{"formula": "DyOs3B2", "sg": "P6/mmm", "xc": "r2SCAN", "mean atomic volume [Å³/atom]": 13.3}
{"formula": "1T-TaS2", "xc": "r2SCAN, from the optical spectrum", "Drude plasma frequency [eV]": 4.59, "experimental value": "TaS2 (P63/mmc): plasma energy = 2.98 eV (roughly, in the basal plane, from the integrated optical conductivity, on a single crystal)"}
{"formula": "Li2TmTl5", "sg": "P4/mmm", "xc": "PBEsol", "constant-volume pressure rise per kelvin at room temperature from DFT-PBEsol [MPa/K]": 3.52, "PBEsol adiabatic pressure derivative of temperature (∂T/∂p)_S at room temperature [K/GPa]": 14.4}
{"formula": "CeMn2B6", "sg": "Immm", "xc": "PBE", "maximum atomic magnetic moment μ_max [μB]": 0.97, "saturation magnetic polarisation Js [T]": 0.00, "absolute DOS spin polarization at EF [%]": 0.0, "energy change from FM to the most stable non-FM ordering [meV per magnetic atom]": -20}